Calculated properties

Q: What does r2SCAN+U give for orthorhombic Ga7 Mo8 O32 Rh1 [Fmm2] (remark: the magnetic order is undecided)?
A: The total magnetic moment per atom is 0.00 μB per atom.

Q: What does r2SCAN+rVV10 give for the (010) surface of Pb15VS48 [P1] (remark: may be polar)?
A: The surface formation energy is 0.24 J m-2.

Task: estimate the r2SCAN+rVV10 result for 2H-niobium(IV) selenide [P6_3/mmc] (remark: the magnetic order is undecided).
Answer: largest atom-resolved magnetic moment 0.52 Bohr magnetons, saturation magnetization 0.15 T, Fermi-level spin polarization magnitude 62 % and E(lowest non-FM order) − E(FM) 3 meV per magnetic atom

Q: What does r2SCAN meta-GGA give for TcBe16Sn8Ge7As32 [P-4]?
A: The E_f is -0.21 eV per atom.

Task: estimate the r2SCAN meta-GGA result for a (01-12)-oriented rhombohedral Ba3 Lu4 O9 surface [R3].
Answer: surface formation energy 0.98 J m-2

Task: estimate the r2SCAN+rVV10 result for FeAl15Sb12As4 [R3m].
Answer: E_f -0.25 eV per atom

Task: estimate the r2SCAN meta-GGA result for tetragonal ordered Hf0.8Ti0.2C [I4/m].
Answer: rigidity modulus 190 GPa and Young's modulus 453 GPa

Task: estimate the r2SCAN meta-GGA result for trigonal Ga8 K1 Mg3 [P3m1].
Answer: E_f -0.03 eV per atom

Task: estimate the r2SCAN meta-GGA result for monoclinic Ca2 Ho1 O6 Ta1 [P2_1/c].
Answer: V/N 13.0 A^3/atom

Task: estimate the r2SCAN+rVV10 result for 1T-chromium ditelluride.
Answer: density ρ 6.51 g/cm3, energy relative to competing phases 18 meV/atom, cohesive energy Ec 3.26 eV per atom and DOS at the Fermi level 0.43 per eV per atom

Q: What does r2SCAN meta-GGA give for a V_C[0] center in monoclinic C4 Nb4 Sc1 [C2/m] (C-rich)?
A: The formation energy is 1.85 eV.

Q: What does HSE06+D3 give for Cu3NbTe2Se2 [Cmm2]?
A: The V/N is 23.0 A^3/atom.

Q: What does r2SCAN meta-GGA give for a (10-11)-oriented hexagonal Ru3 Sc5 surface [P6_3/mcm]?
A: The surface formation energy is 1.53 J m-2.

Task: estimate the r2SCAN+rVV10 result for monoclinic I8 Mo3 [P2_1/c].
Answer: total magnetic moment per atom 0.00 μB per atom

Q: What does r2SCAN meta-GGA give for a (0001)-oriented trigonal Ga2 Sc3 Zn1 surface [P-3m1]?
A: The surface formation energy is 1.44 J m-2.

Q: What does r2SCAN+rVV10 give for a (110)-oriented tetragonal Al2 Be1 N4 Si1 surface [I-42m]?
A: The surface formation energy is 2.77 J m-2.

Task: estimate the r2SCAN meta-GGA result for a (001)-oriented monoclinic B4 Gd2 Hf1 surface [C2/m] (remark: on (001), next to Gd).
Answer: energy barrier for dissociating gaseous N2 on the surface (r²SCAN) 0.01 eV, r²SCAN barrier height ΔE‡ for dissociating adsorbed N2 1.59 eV, ETS(N2 dissociation, r²SCAN) 0.007 eV and dissociative chemisorption energy of N2 with fragments on neighbouring sites at the r²SCAN level -2.71 eV

Q: What does r2SCAN meta-GGA give for the (110) surface of Sr3ZnON2 [P4/mmm]?
A: The surface formation energy is 0.56 J m-2.

Q: What does r2SCAN+rVV10 give for the (001) surface of BaPt2P3 [P21/c]?
A: The ionization potential (IP) is 3.90 eV.

Task: estimate the G₀W₀@r2SCAN result for monoclinic Bi1 K1 O2 [C2/c].
Answer: calculated fundamental band gap from G₀W₀ 3.30 eV

Task: estimate the rev-vdW-DF2 result for monoclinic Cd2 Mg1 Te3 [Cc].
Answer: total magnetic moment per atom 0.00 μB per atom

In the lab, Ca1 H4 Rb2 (I4/mmm) shows a volume of 21.57 Å³/atom (diffraction).
Q: What does r2SCAN meta-GGA give for tetragonal Ca1 H4 Rb2 [I4/mmm]?
A: The V/N is 21.2 A^3/atom.

Task: estimate the r2SCAN+rVV10 result for orthorhombic Cu1 Hf1 Rb1 Te3 [Cmcm].
Answer: V/N 30.1 A^3/atom

Task: estimate the r2SCAN meta-GGA result for a (0001)-oriented rhombohedral Cu3 Mg2 Pt1 surface [R-3m].
Answer: surface formation energy 1.56 J m-2